DFT results

## BaNi₄O₈ (space group #166), (011̄5)-oriented surface
r2SCAN results
remark: may be polar
surface formation energy: 0.76 J m-2

## BaHfN₂ (space group #129)
HSE06 results
calculated band gap Eg: 2.27 eV
experimental value: band gap 2.17 eV (polycrystal, optical absorption edge)

## YCdAsSe (space group #12), neutral V_Se defect
r2SCAN+rVV10 results
net magnetic moment of the vacancy supercell relative to the pristine supercell: 0.00 Bohr magnetons

## CsFe4Al7O17 (space group P63/mmc)
r2SCAN+U results
heat of formation: -2.73 eV atom⁻¹

## Mo3Si5B (space group Cmcm)
r2SCAN results
calculated band gap Eg: 0.00 eV

## Co₂Sn₃Te₃ (space group #148)
r2SCAN+rVV10 results
bulk elastic modulus: 84 GPa

## Ag₃MgAu₆Al₂O₆ (space group #8)
r2SCAN results
net spin moment: 0.00 μ_B/atom

## ScHf₃C₄ (space group #221), (100)-oriented surface
r2SCAN results
NH₃ adsorption energy ΔE_ads in the molecular state from r2SCAN: -0.89 eV

## Sc₃As₂Te (space group #139), (001)-oriented surface
r2SCAN results
surface formation energy: 0.47 J m-2

## BaSr₂Mg₆N₆ (space group #162), (21̄1̄1)-oriented surface
band alignment in G0W0 (on r2SCAN's bands) results
G0W0 ionization potential: 3.71 eV
G0W0 electron affinity of the most stable surface: 0.67 eV

## RbKHf₄Sb₄ON (space group #123)
r2SCAN results
bulk elastic modulus: 41 GPa

## TlCo₃S₅ (space group #11)
r2SCAN+rVV10 results
heat of formation: -0.50 eV atom⁻¹

## hexagonal rubidium zinc fluoride
r2SCAN results
ρ_calc: 4.79 g/cm3
energy relative to competing phases: -16 meV per atom
crystal binding energy relative to isolated atoms: 3.78 eV atom⁻¹

## CsAgTe (space group #2)
derived from HSE06, and from the study of doping limits (r2SCAN+rVV10, against HSE06's band edges) results
Fermi energy range ΔEF between the two doping limits: 0.88 eV

## barium metatantalate (space group #193)
r2SCAN results
volume per atom: 15.6 Å^3/atom

## Si39C41 (space group Pm)
r2SCAN results
volume per atom: 10.2 Å^3/atom